{"formula": "WMoSe4", "sg": "R3m", "case": "neutral Se vacancy (site 3 of 4), 24-atom cell", "xc": "HSE", "computed widest gap near the Fermi level [eV]": 0.609, "computed gap between filled and empty levels [eV]": 0.609, "experiment": "Mo0.5W0.5Se2 (monolayer, P63/mmc): optical gap = 1.57 eV (monolayer, 300 K, photoluminescence)"}
{"formula": "Ba₂VPO₇", "sg": "Cm", "case": "neutral O monovacancy (v_{O}) (site 2 of 5), periodic cell with 33 atoms", "xc": "PBEsol+U", "computed widest gap near the Fermi level [eV]": 2.806, "computed gap between filled and empty levels [eV]": 2.806}